First-principles data

formula, symmetry, case, theory, result, expt.
anti-rutile Ti2N, -, -, GGA-PBE, volume per atom 12.4 A^3/atom, volume = 12.37 Å³/atom (diffraction)
Cd4SeTe3, Cm, +1.2% equibiaxial strain in (100), r2SCAN meta-GGA, harmonic mean of the directional hole effective masses 0.224 m₀; energy difference ΔE with respect to the unstrained lattice 1.915 meV per atom; average in-plane stress (tensile positive) 0.870 GPa, -